DFT results

Calculations on intermetallic TiMo2 (space group Cmcm) with HSE06 hybrid DFT yield a lowest optical phonon at the zone centre (negative if imaginary) of 164.3 cm⁻¹.

Calculations on indium gallium aluminum arsenide (In3Ga3Al2As8) (space group R3m) with DFT (PBEsol) yield an energy of formation of -0.3 eV per atom.

Calculations on In4AlAs4Sb (space group R3m) with PET-MAD-S 1.6 (machine-learned potential) yield an elastic constant C44 of 21.15 GPa, a Poisson's ratio (Hill average) of 0.304, a Vickers hardness (empirical estimate) of 3.664 GPa, a longitudinal speed of sound in a polycrystal of 4.048 km/s, a transverse speed of sound in a polycrystal of 2.146 km/s and an elastic Debye temperature of 233.5 K.

Calculations on barium strontium mercury antimonide (BaSrHgSb2) (space group Cmc2_1) with DFT (PBEsol) yield an energy of formation of -0.9 eV per atom.

With PET-MAD-S 1.6 (machine-learned potential), we obtain for hafnium niobium molybdenum nitride (HfNbMo2N4) (space group P2/m) a lowest optical phonon at the zone centre (negative if imaginary) of -185.8 cm⁻¹.

Calculations on intermetallic ZrAg2In (space group F-43m) with DFT (PBEsol) yield a volume of 19 Å³ per atom.

Calculations on Ba4CP (space group P2/m) with HSE06 hybrid DFT (remark: doubtful: it includes the strain energy of another functional's geometry) yield an energy of formation of -0.2 eV per atom.

Calculations on rubidium technetium fluoride (RbTcF6) (space group Fm-3m) (under biaxial strain of +1% in the (110) plane) with PET-OMat-S (machine-learned potential) yield an energy relative to the unstrained cell of 0.337 meV/atom and a mean in-plane stress, positive in tension of 0.179 GPa.

Calculations on C2HfSi (space group P3m1) (under uniaxial strain of +1% in the [0001] direction) with r2SCAN meta-GGA yield an energy relative to the unstrained cell of 0.737 meV/atom and a uniaxial stress, positive in tension of 1.867 GPa.

Calculations on intermetallic TaV2 (space group Cmcm) with r2SCAN+SOC yield a density of states within about 0.2 eV of the Fermi level of 1.523 states/eV per atom.

When MgCu2SnS4 (I-42m) is measured, the band gap is 1.6 eV. Calculations on magnesium copper tin sulfide (MgCu2SnS4) (space group P-42m) with DFT-LDA (remark: doubtful: the gap is so narrow that the bands may be crossed or inverted) yield a calculated band gap of 0.1 eV.

Calculations on CdAl4As4S (space group R3m) with SevenNet-l3i5 (machine-learned potential) yield a lowest optical phonon at the zone centre (negative if imaginary) of 40.01 cm⁻¹.

With r2SCAN meta-GGA, we obtain for intermetallic TiMo2Ga (space group P4/mmm) a resistivity times mean free path, ρλ (along c) of 12.34 10⁻¹⁶ Ω m².

With r2SCAN meta-GGA, we obtain for intermetallic HfAu2Ga (space group P4/mmm) a density of states within about 0.2 eV of the Fermi level of 0.621 states/eV per atom, a mean Fermi velocity of 5.398 10⁵ m/s, a Drude plasma energy (mean over directions) of 6.096 eV, a Drude plasma energy (in the basal plane) of 6.539 eV, a Drude plasma energy (along c) of 5.096 eV and a resistivity times mean free path, ρλ (mean over directions) of 9.338 10⁻¹⁶ Ω m².

Calculations on Ru2Al2Ge (space group P-3m1) with r2SCAN meta-GGA yield a volume of 15 Å³ per atom.

With HSE06 hybrid DFT, we obtain for Al3BN2P2 (space group Cm) an energy of formation of -0.7 eV per atom.

Calculations on Rb2NiBr5 (space group I4mm) with DFT (PBEsol) yield a bulk modulus of 13 GPa.

Calculations on vanadium cobalt germanide (VCoGe) (space group P6_3/mmc) (under biaxial strain of -2.4% in the (0001) plane) with HSE06 hybrid DFT (remark: without LO-TO splitting) yield a top optical phonon of 342 cm⁻¹.

Calculations on intermetallic SrYAu2Ga2 (space group P-3m1) with PET-OMat-S (machine-learned potential) yield a bulk modulus of 61 GPa.

Calculations on intermetallic TaRh (space group P4/mmm) with HSE12 yield a volume of 15 Å³ per atom.

Calculations on mercury magnesium selenide (HgMgSe2) (space group Pmc2_1) (+3.6% biaxial strain in (001), no Poisson relaxation) with DFT (PBEsol) yield an energy relative to the unstrained cell of 22.55 meV/atom and a mean in-plane stress, positive in tension of 3.397 GPa.

With PET-OMAD-S (machine-learned potential), we obtain for lithium iridium telluride (LiIrTe2) (space group P-3m1) a lowest optical phonon at the zone centre (negative if imaginary) of 145.7 cm⁻¹.

Calculations on barium tungsten selenide (BaWSe4) (space group I4_1/amd) (under biaxial strain of +2% in the (001) plane) with HSE06 hybrid DFT yield a calculated band gap of 1.7 eV.

Calculations on WMoSiGe3 (space group Cm) with optB88-vdW yield a density of states within about 0.2 eV of the Fermi level of 0.196 states/eV per atom.

Calculations on intermetallic LaTi2PdRh (space group I4mm) with MACE-MPA-0 (machine-learned potential) yield an elastic constant C44 of 17.88 GPa, a Poisson's ratio (Hill average) of 0.405, a longitudinal speed of sound in a polycrystal of 4.312 km/s, a transverse speed of sound in a polycrystal of 1.721 km/s and an elastic Debye temperature of 211.4 K.

Calculations on C4SiTaZr2 (space group P3m1) (at p = 4.5 GPa) with PET-OMat-S (machine-learned potential) yield a volume of 14 Å³ per atom.

Calculations on yttrium scandium gallium nitride (YScGaN3) (space group P3m1) with PET-OMat-S (machine-learned potential) yield a shear modulus (Hill average) of 55.36 GPa, a Young's modulus (Hill average) of 150.2 GPa, an elastic constant C11 of 313.0 GPa, an elastic constant C12 of 133.7 GPa, an elastic constant C13 of 83.25 GPa and an elastic constant C33 of 343.8 GPa.

Experimentally, KN3 (I4/mcm) has a formation enthalpy of -1.7 kJ/mol (298 K, tabulated standard enthalpy of formation). Calculations on potassium azide (space group P4/mmm) with DFT (PBEsol) yield an energy of formation of -0.2 eV per atom.

Calculations on infinite-layer SrCuO2 (space group P4/mmm) (-0.8% biaxial strain in the (001) plane) with HSE06 hybrid DFT yield a lowest optical phonon at the zone centre (negative if imaginary) of 153.6 cm⁻¹.

Calculations on 1T-hafnium diselenide (space group P-3m1) (under uniaxial strain of -2.4% in the [11-20] direction, other dimensions fixed) with PET-OMAD-S+D3(BJ) (machine-learned potential) yield an energy relative to the unstrained cell of 4.541 meV/atom and a uniaxial stress, positive in tension of -2.751 GPa.

Calculations on SiGeO4 (space group Pnc2) with HSE06+BSE yield a refractive index at 589 nm with excitons of 1.887.

As measured, LuNbO4 (C2/c) has a = 6.981, b = 10.827, c = 5.041 Å (single crystal, single-crystal X-ray diffraction, on the paper's own axes). Calculations on M-fergusonite lutetium niobate with HSE06 hybrid DFT yield a lattice constant a of 6.984 Å, a lattice constant b of 10.86 Å, a lattice constant c of 5.040 Å, a density of 7.729 g/cm³, a mean distance to the nearest neighbour of 1.937 Å and a β of the conventional cell of 131.7 °.